Calculated properties

Q: What does r²SCAN0 give for monoclinic Ag1 O5 Sb1 Si1 in C2/c, monoclinic?
A: The magnetic moment is 0.00 μ_B/atom.

Q: What does DFT (r2SCAN) give for orthorhombic Ag4 Ga2 La1(131) surface in Cmmm, orthorhombic?
A: The γ_surf is 1.00 J m-2.

Q: What does DFT (r2SCAN) give for monoclinic Cs2HgBr4 (cesium tetrabromomercurate(II)) in P2_1/c, monoclinic?
A: The volume is 41.5 Å^3/atom.
When it is measured, the volume is 40.00 Å³/atom (213 K, diffraction).

Task: estimate the DFT (r2SCAN) result for orthorhombic Co2FeO4 (iron cobaltite) in Imma, orthorhombic.
Answer: crystallographic density Dx 5.70 g/cc, energy relative to the most stable decomposition products 38 meV atom⁻¹ and cohesive energy 5.06 eV atom⁻¹

Q: What does DFT (r2SCAN) give for the (0001) surface of BaSr2Au2 in R-3?
A: The γ_surf is 0.49 J m-2.

Q: What does r²SCAN+DMFT at 600 K with no U on the anions give for K2NiF4-type Sr2CrO4?
A: The DMFT luminous transmittance of a 10 nm thick film is 72.4 %, the reflectivity at 633 nm (DMFT) is 19 % and the calculated paramagnetic-state gap in the dynamical mean-field theory calculation of optical properties is 0.0 eV.
Experiment gives Sr2CrO4 (I4/mmm) a band gap of 0.3 eV (film, in-plane optical conductivity).

Q: What does DFT (r2SCAN) give for cubic K1 Rh4 Sb12 in Im-3, cubic?
A: The rms group velocity of electrons at the Fermi energy is 2.48 10⁵ m/s, the plasma frequency along the a axis is 1.64 eV, the plasma frequency along the b axis is 1.64 eV and the intraband plasma frequency for c-axis polarisation is 1.64 eV.

Task: estimate the DFT (r2SCAN) result for orthorhombic Ge4 Li4 Sm3 in Immm, orthorhombic.
Answer: intraband plasma energy at the r2SCAN level 2.77 eV, electrical resistivity of a square nanowire 8 nm wide at 300 K (r2SCAN) 43.9 μΩ·cm, r2SCAN electron-phonon resistivity at 77 K in the Ziman approximation 6.61 μΩ·cm, Drude relaxation time at 300 K (r2SCAN) 16.0 fs, r2SCAN phonon-limited TCR at 300 K 0.366 % per K and maximum-to-minimum directional resistivity ratio 2.25